Compound & Space group & Case & Theory & Atomic volume [Å³/atom] & experimental value \\
\hline
Cu$_{2}$BiSbS$_{4}$ & #11 & - & PET-OMat-S+D3(BJ) (machine-learned potential) & 20.7 & - \\
Pb$_{2}$P$_{2}$O$_{7}$ & #14 & under biaxial strain of +3% in the (001) plane & MACE-MPA-0 (machine-learned potential) & 17.9 & unstrained Pb2P2O7 (P-1): volume 13.86 Å³/atom (diffraction) \\
B2 TiPd & - & - & EAM (force field) & 16.8 & volume 16.08 Å³/atom (diffraction) \\
β′-MoO3 & P21/c & +0.5% biaxial strain in the (001) plane & MACE-MPA-0 (machine-learned potential) & 14.8 & unstrained MoO3 (P21/c): volume 13.18 Å³/atom (diffraction) \\
Hf2Ti3N5 & R-3m & +1% uniaxial strain along [11-20] & PBE & 10.5 & - \\
wolframite-type ScTaO$_{4}$ & - & - & PBEsol & 11.5 & - \\
Hf3ZrMo8 & R3m & -1.6% biaxial strain in the (0001) plane & PBEsol & 17.3 & - \\
SnZnGe2N4 & Cm & - & MACE-MPA-0+D3(BJ) (machine-learned potential) & 13.4 & - \\
Ag & #229 & - & LAK & 19.6 & Ag (Fm-3m): volume 17.05 Å³/atom (293 K, diffraction) \\
Ge$_{3}$C & #12 & - & PET-MAD-S 1.6 (machine-learned potential) & 16.8 & - \\
γ-TiCu & P4/nmm & at 4 GPa & EAM (force field) & 14.3 & TiCu (P4/nmm) at ambient pressure: volume 14.22 Å³/atom (diffraction) \\
Ir$_{2}$GeSi & #11 & - & PBE & 15.3 & - \\
TiTa$_{3}$NbC$_{5}$ & #160 & [0001] axis strained uniaxially by -1% & PET-OMat-S (machine-learned potential) & 11.0 & - \\
KLaSn$_{2}$O$_{6}$ & #123 & under biaxial strain of +1% in the (001) plane & PBE & 14.1 & - \\
MgZnSe$_{2}$ & #156 & - & PBEsol+D3 & 24.2 & - \\
Li$_{2}$Pd$_{3}$SN$_{8}$ & #166 & - & PBE & 10.9 & - \\